CsMnFeO6 [P-31c, trigonal] by TPSS (remark: not the ground state) => total magnetic moment per atom 0.4 Bohr magnetons per atom
NaBaCdBi [F-43m] by DFT (PBEsol) => effective mass of electrons 0.14 mₑ
Na5H4F [R-3m], -0.5% biaxial strain in the (0001) plane by DFT (PBEsol) => effective mass of electrons 0.50 mₑ
CuClI [P-1, triclinic], [100] axis strained uniaxially by +1.5% by r²SCAN+D3(BJ) => average volume per atom 26 Å³ per atom
NaHgN3O6 [R3, rhombohedral] by rSCAN (remark: doubtful) => direction-averaged hole mass m_h (harmonic mean) 2.136 mₑ
VPt [P4/nmm], on the lattice of VNi by AM05 => average DOS within approximately ±0.2 eV of the Fermi level 0.720 states/eV per atom, Fermi-surface average of v_F 3.608 10⁵ m/s
Au5In [P2/m, monoclinic] by r²SCAN+rVV10 => average DOS within approximately ±0.2 eV of the Fermi level 0.286 states/eV per atom
Sr2ZrPbO6 [R3, rhombohedral] by r2SCAN meta-GGA (remark: doubtful) => average volume per atom 14 Å³ per atom
tetragonal SrSnO3, under 6 GPa by PET-OMat-S (machine-learned potential) => average volume per atom 13 Å³ per atom; vs observed: SrSnO3 (Pnma) at ambient pressure: volume 13.07 Å³/atom (diffraction)
Mg10N4SeS3 [P1, triclinic] by HSE12s+SOC => effective mass of electrons 0.26 mₑ
InBi [P42/mnm, tetragonal] by r2SCAN meta-GGA => average volume per atom 41 Å³ per atom; vs observed: InBi (P4/nmm): volume 29.88 Å³/atom (diffraction)
KAuSe2 [P4/mbm] by DFT (PBEsol) => G_H 11.39 GPa, polycrystalline Young's modulus (Hill) 29.45 GPa, elastic constant C11 30.07 GPa, elastic constant C12 14.08 GPa, elastic constant C13 13.32 GPa
cementite-type Cr3C by DFT-LDA => average DOS within approximately ±0.4 eV of the Fermi level 0.837 states/eV per atom
Zr4SiN5 [R-3m] by BEEF-vdW (remark: doubtful) => average DOS within approximately ±0.2 eV of the Fermi level 0.383 states/eV per atom
La4InSbSe2 [P2/m] by DFT (PBEsol) => bulk modulus B 61 GPa
Ag2Cu2O3 [I41/amd, tetragonal] by DFT (PBEsol) (remark: doubtful) => total magnetic moment per atom 0.1 Bohr magnetons per atom
MoZrSe3Te [Pm, monoclinic] by r²SCAN+rVV10 => mean distance between the molybdenum site and the 6 closest atoms 2.614 angstrom
KBiSn2O6 [R3, rhombohedral] by MACE-MPA-0 (machine-learned potential) => formation energy from the elements -1.7 eV per atom
Zn2Si2As3P [C2, monoclinic] by DFT (PBEsol) => average volume per atom 21 Å³ per atom
C18H10Cl2O2Se2 [P21/c] by rVV10 => effective mass of electrons 2.02 mₑ
Mg2C3 [Pnnm, orthorhombic] by revTPSS => average volume per atom 13 Å³ per atom
Ge7S2SeTe4 [R3m, rhombohedral], ε_biax = +1.6% in the (0001) plane by r2SCAN meta-GGA => computed E_gap 0.5 eV
Fe2Mn3Pt [P-3m1], -3.6% biaxial strain in the (0001) plane, other dimensions held by revTPSS => average DOS within approximately ±0.2 eV of the Fermi level 0.679 states/eV per atom, spin polarization P close to the Fermi level 73.52 %, maximum local spin moment 2.637 μB
KBiCl6 [R-3m] by HSEsol => computed E_g^dir 1.843 eV
Fe7Mn3 [P3m1, trigonal] by MACE-MPA-0 (machine-learned potential) => elastic constant C44 63.47 GPa, Poisson's ratio (Hill) 0.322, polycrystalline longitudinal elastic wave velocity v_l 6.191 km s⁻¹, isotropic aggregate V_S 3.175 km s⁻¹, Debye temperature from elastic wave velocities 485.5 K
Fe5Sn [P4/mmm, tetragonal] by r²SCAN+SOC => total magnetic moment per atom 2.2 Bohr magnetons per atom
Mg2CdGeS4 [Cm], +3% biaxial strain in the (001) plane by vdW-DF-C09 => average volume per atom 20 Å³ per atom
TaV2Rh3Ni6 [C2/m, monoclinic], ε_biax = +4.5% in the (100) plane by HSE06 hybrid DFT => average DOS within approximately ±0.4 eV of the Fermi level 0.524 states/eV per atom, strain energy E_s 65.57 meV/atom, mean in-plane normal stress in the tension-positive convention 17.65 GPa
In3Al2NSb4 [C2, monoclinic] by HSE06 hybrid DFT => photon energy at which the absorption coefficient reaches 10 μm⁻¹ 1.539 eV, 589 nm reflectivity 38.78 %, real refractive index (589 nm) 3.901, extinction coefficient at 589 nm 1.211, real refractive index (193 nm) 1.158, extinction coefficient at 193 nm 2.383
As2S2Se [R-3m, rhombohedral], lattice parameters set to Sc2S2Se values by rev-vdW-DF2 => bulk modulus B 31 GPa
Ca2In [Pnma, orthorhombic], ε_biax = +1% in the (001) plane by PET-MAD-S 1.6 (machine-learned potential) => average volume per atom 32 Å³ per atom; vs observed: unstrained Ca2In (Pnma): volume 32.53 Å³/atom (diffraction)
F [Cmce, orthorhombic] by MGGAC => effective mass of electrons 2.92 mₑ